Calculations on a (100) film of BaFeSi3 (about 8 Å thick (on the ordered crystal's own axes), with Ni for the outermost Fe) with DFT (PBEsol) yield a work function φ of 3.37 eV.
With DFT (PBEsol), we obtain for monoclinic ordered ZnAl0.5In0.5NO (space group Pc) an enthalpy of formation of -1.12 eV atom⁻¹.
Calculations on monoclinic AlLa2Ru2 (space group C2/c) with r2SCAN meta-GGA yield a length of lattice vector a of 10.21 Å, a lattice constant b of 5.955 Å, a lattice constant c of 7.850 Å, a density of 7.563 g/cm³, an average distance from each atom to its closest neighbor of 2.587 Å and a conventional-cell β of 111.1 °.
Calculations on triclinic AgBr5ClCsRu (space group P1) with r2SCAN meta-GGA (remark: doubtful: the cells may be in different spin or electronic states, so their differences needn't come from the stated change) yield a maximum local spin moment of 1.249 μ_B.
With HSE06 hybrid DFT, we obtain for a strontium-for-lanthanum substitution (Sr_La) in rhombohedral LaMg9Y2 (space group R-3m) (1/4 substitution) a density of electronic states g(E) within roughly 0.4 eV on either side of the Fermi level of 0.682 states/eV per atom.
With r2SCAN meta-GGA, we obtain for La4Ga3Sn (space group Pmm2) a density of electronic states g(E) within roughly 0.4 eV on either side of the Fermi level of 0.859 states/eV per atom.
With HSE06 hybrid DFT, we obtain for tetragonal Ge2La2Sc (100) (space group P4/mbm) (11.2 Å thick) (remark: doubtful: it includes the strain energy of another functional's geometry) an E_surf of 1.29 J/m2.
With r2SCAN+SOC, we obtain for rhombohedral CNb2Sb (11-20) (space group R-3m) (8.2 Å thick) a work function φ of 4.06 eV.
With DFT (PBEsol), we obtain for TaV2Ga (space group P4/mmm) a c33 of 303.2 GPa, a c44 of 87.06 GPa and a ν (Hill average) of 0.295.
With MACE-MPA-0 (machine-learned potential), we obtain for monoclinic CoSc5 (space group C2/m) a volume per atom of 21.7 Å^3/atom.
Calculations on B4As3P (space group P-43m) with DFT (PBEsol) yield a volume per atom of 13.1 Å^3/atom.
Calculations on rhombohedral NiPd3PtZr (space group R3m) with SevenNet-l3i5 (machine-learned potential) yield an enthalpy of formation of -0.43 eV atom⁻¹.
Calculations on an indium-for-magnesium substitution (In_Mg) (next to 4 Mg and 12 Zn) in trigonal Mg3TiZn8 (space group P3m1) (1/9 substitution) with r2SCAN+SOC yield a density of electronic states g(E) within roughly 0.4 eV on either side of the Fermi level of 0.469 states/eV per atom.
With HSE06 hybrid DFT, we obtain for tetragonal Pd2Sb2Sr (100) (space group P4/nmm) (11.6 Å thick) a density of electronic states g(E) within roughly 0.2 eV on either side of the Fermi level of 0.366 states/eV per atom.
With BEEF-vdW, we obtain for monoclinic ordered Ta1.5Nb0.5Se1.5S1.5 (space group Pm) a volume per atom of 19.6 Å^3/atom.
With r2SCAN+SOC, we obtain for a lead-for-germanium substitution (Pb_Ge) (next to 5 Ni and 4 Pt) in tetragonal Ge2Ni3Pt (space group P4mm) (1/8 substitution) (remark: doubtful: it includes the strain energy of another functional's geometry) a substitution energy of 1.83 eV.
With HSE03, we obtain for tetragonal AgBGaNaO4 (space group I-4) a volume per atom of 11.0 Å^3/atom.
With HISS, we obtain for trigonal Pb2SrTe3 (10-10) (space group P-3m1) (11.9 Å thick) a theoretical VBM–CBM gap of 1.45 eV.
Calculations on a neutral vacant oxygen site (Va_O) (next to 2 Ru and 1 W) in orthorhombic NbO8Ru2W (space group Pmmm) (supercell size: 36 atoms, reference: pure elements) with DFT (PBEsol) yield a defect formation energy of 4.28 eV.
Calculations on monoclinic LuS4Te2Y3 (space group C2) with PET-OMat-S (machine-learned potential) yield a bulk modulus of 46 GPa.
With r2SCAN meta-GGA, we obtain for hexagonal B8La (space group P6/mmm) a volume per atom of 15.4 Å^3/atom.
Calculations on a sheet of Ta3WSe8 (space group Cm) (1 layer) with r2SCAN meta-GGA yield a work function φ of 5.45 eV.
With MS-B86bl, we obtain for a neutral vacant iridium site (Va_Ir) (site 3 of 3) in orthorhombic Ir5Ti (space group Cmmm) (36 atoms/cell) a density of electronic states g(E) within roughly 0.4 eV on either side of the Fermi level of 0.820 states/eV per atom.
Calculations on monoclinic GePd2Sc2 (space group C2/c) with AM05 yield a density of electronic states g(E) within roughly 0.2 eV on either side of the Fermi level of 0.508 states/eV per atom.
Calculations on the (001) surface of CsRb4Br5 (space group Immm) (12.2 Å film) with PET-MAD-S 1.6 (machine-learned potential) yield an E_surf of 0.24 J/m2.
Calculations on orthorhombic CoGe2Zr3 (space group Pnma) with DFT (PBEsol) (remark: without LO-TO splitting) yield a highest optical phonon frequency at Γ of 293 1/cm.
With DFT (PBEsol), we obtain for Ga2Al2N3P (space group R3m) an enthalpy of formation of -0.70 eV atom⁻¹.
In experiments on undoped ZnSnAs2 (I-42d), the band gap is 0.7 eV (polycrystal, thermal gap from Arrhenius slope of high-temperature conductivity). With OFR2, we obtain for a tungsten-for-zinc substitution (W_Zn) in chalcopyrite zinc tin diarsenide (x_W = 10%) a theoretical largest energy gap near the Fermi level of 0.299 eV and a theoretical energy gap between occupied and unoccupied states of 0.000 eV.
Calculations on tetragonal Au2Cu2Sn (space group P4/mbm) with r2SCAN meta-GGA yield a density of electronic states g(E) within roughly 0.4 eV on either side of the Fermi level of 0.260 states/eV per atom.
Calculations on an indium-for-cadmium substitution (In_Cd) (site 2 of 2) in tetragonal ordered Cd0.75Zn0.25S (space group P-4m2) (1/12 substitution) with PET-MAD-S 1.6 (machine-learned potential) yield a substitution energy of 0.42 eV.
With DFT (PBEsol), we obtain for tetragonal Al5Co4Mn (110) (space group P4/mmm) (8.0 Å thick) a density of electronic states g(E) within roughly 0.2 eV on either side of the Fermi level of 0.677 states/eV per atom, a spin polarisation near the Fermi level of -5.53 % and a maximum local spin moment of 2.825 μ_B.
With PET-OMAD-S (machine-learned potential), we obtain for triclinic ordered Ta1.5Nb0.5S5 (space group P1) a bulk modulus of 44 GPa.